Within r2SCAN+U, Sr₂Cu₃O₄I₂ (I4/mmm, #139) is found to have an energy above hull of 12 meV/atom, a density of 5.13 g/cm³ and a formation energy with spin-orbit coupling of -1.556 eV/atom.

Within r2SCAN, Co3PtAl4 (P4/mmm) is found to have a unscreened plasma energy of free electrons of 4.48 eV, a lowest plasmon of 20.03 eV, a sunlight absorbed by an opaque piece of 46 %, a daylight through a 10 nm film of 34 % and a mean interband ε2 from 800 to 2500 nm of 23.

Within r2SCAN, CaY₂BiO₆ (R3, #146) is found to have an electrons per atom (filled shells, Y 4d) of 1.2, a band centre from the valence band top (filled shells, Y 4d) of -3.13 eV, an electrons per atom (filled shells, Bi 6s) of 1.5, a band centre from the valence band top (filled shells, Bi 6s) of -8.59 eV, an electrons per atom (filled shells, Bi 6p) of 1.2 and a band centre from the valence band top (filled shells, Bi 6p) of -4.26 eV.

Within r2SCAN shifted to the HSE06 gap+SOC, Ba₄PbCl₁₀ (R3̄m, #166) is found to have an onset of direct absorption at 1 per μm of 4.70 eV, a calculated onset above band gap of 0.21 eV, an onset of direct absorption at 10 per μm of 4.71 eV, a direct absorption at 589 nm of 0.00 per μm and an efficiency of an ideal solar cell 0.5 μm thick by direct absorption of 0.0 %.

Sr₄Fe₃IrSi₄ (Pm, #6) was studied in r2SCAN+rVV10, where its calculated band gap equals 0.0 eV.

CaLaNi₄Ge₂ (P6̄m2, #187) was studied in r2SCAN, where its energy of formation equals -0.5 eV per atom.

Within r2SCAN, Ir-193 Mossbauer data on iridium monoboride (IrB) (P6̄m2, #187) is found to have an isomer shift against Ir metal (Ir) of -0.12 mm/s.

Within HSE06, silver(I,III) oxide (AgO) (P2₁/c, #14) is found to have a calculated band gap of 0.9 eV. When AgO (P21/c) is measured, the band gap is 1.1 eV (upper end of a quoted experimental range).

Within r2SCAN, La₂NiIr₄Ge₃ (P4̄m2, #115) is found to have a mean Bader basin volume (La) of 19.9 Å³, a mean Bader basin volume (Ni) of 12.7 Å³, a mean Bader basin volume (Ir) of 21.8 Å³ and a mean Bader basin volume (Ge) of 14.5 Å³.

Within r2SCAN, La₂FeAgN (P4/mmm, #123) is found to have a nearest neighbours (Fe–N) of 1.85 Å, a nearest neighbours (La–N) of 2.67 Å and a nearest neighbours (La–Ag) of 3.25 Å.

Within r2SCAN, Sr₂Pd₃Ga₉ (C2/c, #15) is found to have a mean Bader charge (Sr) of 1.28 e, a mean Bader charge (Pd) of -0.90 e and a mean Bader charge (Ga) of 0.01 e.

Within r2SCAN, Fe2Co4AlSi (R-3m) is found to have an electrons per atom (filled shells, Fe 3d) of 6.6, a band centre from the Fermi level (filled shells, Fe 3d) of -3.58 eV, an electrons per atom (filled shells, Co 3d) of 7.9, a band centre from the Fermi level (filled shells, Co 3d) of -2.51 eV, an electrons per atom (filled shells, Al 3p) of 2.7 and a band centre from the Fermi level (filled shells, Al 3p) of -4.13 eV.

cesium tetraphenylborate (C₂₄H₂₀BCs) (I4̄2m, #121) was studied in r2SCAN+rVV10, where its gap slope with pressure equals -120 meV/GPa, its calculated gap slope with log volume equals 1.05 eV, its calculated least direct gap slope with log volume equals 0.60 eV and its hydrostatic bulk modulus equals 8.8 GPa.

Within HSE06, Rb4GeBr6 (R-3c) is found to have a calculated least direct gap of 4.46 eV and a calculated band gap with spin-orbit coupling of 4.36 eV.

Within r2SCAN, BaAg₅In (I4̄m2, #119) is found to have a plasma frequency of 4.12 eV, a rms Fermi velocity of 6.83 ×10⁵ m/s, a resistivity times mean free path of 21.6 ×10⁻¹⁶ Ω m², a lowest plasma frequency of 4.12 eV, a highest plasma frequency of 4.13 eV and a resistivity times mean free path along best axis of 21.4 ×10⁻¹⁶ Ω m².

BiFePtO₆ (P3̄1c, #163) was studied in r2SCAN+U, where its plasma frequency equals 0.70 eV, its rms Fermi velocity equals 1.66 ×10⁵ m/s, its resistivity times mean free path equals 253 ×10⁻¹⁶ Ω m², its lowest plasma frequency equals 0.62 eV, its highest plasma frequency equals 0.74 eV and its resistivity times mean free path along best axis equals 240 ×10⁻¹⁶ Ω m².

Within r2SCAN, BaCaGaGeN (P2₁/m, #11) is found to have a field gradient Vzz (Ba) of 6.26 ×10²¹ V/m², a field gradient's asymmetry (Ba) of 0.76, a quadrupole coupling size (Ba) of 35.7 MHz, a highest NQR line (Ba) of 19.5 MHz, a field gradient Vzz (Ca) of 2.93 ×10²¹ V/m² and a field gradient's asymmetry (Ca) of 0.73.

YInGa₂Cl₆ (R3, #146) was studied in r2SCAN+rVV10, where its calculated band gap equals 3.2 eV.

L12 FeNi₃ (Pm3̄m, #221) was studied in r2SCAN, where its mean Bader basin volume (Fe) equals 10.1 Å³ and its mean Bader basin volume (Ni) equals 11.1 Å³.

Cu3ZnGe (R-3m) was studied in r2SCAN, where its mean Bader basin volume (Cu) equals 12.3 Å³, its mean Bader basin volume (Zn) equals 14.3 Å³ and its mean Bader basin volume (Ge) equals 18.2 Å³.

TlPdPaS3 (Cmcm) was studied in r2SCAN+rVV10, where its energy of formation equals -1.3 eV per atom.

Within r2SCAN, potassium orthostannate (K₄SnO₄) (P1̄, #2) is found to have an electron mass (at 15° from [1−11]) of 0.47 m_e, an electron mass (at 16° from [10−1]) of 0.48 m_e and an electron mass (at 17° from b) of 0.49 m_e.

Within r2SCAN, Mg₂Hf₄CN (P3̄m1, #164) is found to have an interband ε2 (0.5 eV) of 25, an interband ε2 (0.75 eV) of 20, an interband ε2 (1 eV) of 21, an interband ε2 (1.25 eV) of 22, an interband ε2 (1.5 eV) of 22 and an interband ε2 (2 eV) of 15.

ordered Cs₀.₂₅Rb₀.₂₅K₀.₅H (I4/mmm, #139) was studied in HSE06, where its calculated band gap equals 3.3 eV.

Within r2SCAN, MgAuAs (P6₃mc, #186) is found to have a states at Fermi level with spin-orbit coupling of 0.06 per eV per atom.

Li2ZrGeS4 (P2/m) was studied in r2SCAN, where its electron density of states mass equals 0.98 m_e, its effective density of conduction states at 300 K equals 2.4e+19 per cm³, its distance to the next conduction band equals 1.55 eV, its hole mass equals 0.45 m_e, its hole density of states mass equals 0.75 m_e and its effective density of valence states at 300 K equals 1.6e+19 per cm³.

Within r2SCAN, Ba₂PdAg₃Sn₄ (P4̄m2, #115) is found to have a states at Fermi level with spin-orbit coupling of 0.50 per eV per atom.

Sr2YNbO6 (Pn-3) was studied in r2SCAN, where its electron density of states mass equals 3.9 m_e, its effective density of conduction states at 300 K equals 1.9e+20 per cm³, its distance to the next conduction band equals 0.00 eV, its hole mass equals 3.2 m_e, its hole density of states mass equals 7.2 m_e and its effective density of valence states at 300 K equals 4.9e+20 per cm³.

Ca₂Pt₄Si₃Sb (P4̄m2, #115) was studied in r2SCAN, where its interband ε2 (0.5 eV) equals 50, its interband ε2 (0.75 eV) equals 35, its interband ε2 (1 eV) equals 34, its interband ε2 (1.25 eV) equals 30, its interband ε2 (1.5 eV) equals 26 and its interband ε2 (2 eV) equals 12.

CoV3O8 (P1) was studied in r2SCAN+U, where its calculated least direct gap equals 0.88 eV.

C₁₂H₁₄AgF₆N₆Sb (C2/c, #15) was studied in HSE06, where its calculated band gap equals 3.1 eV.

CaPd₄Al₈ (I4/mmm, #139) was studied in r2SCAN, where its colour CIELAB (L*) equals 77, its colour CIELAB (a*) equals 1, its colour CIELAB (b*) equals -1 and its colour CIELAB (C*) equals 1.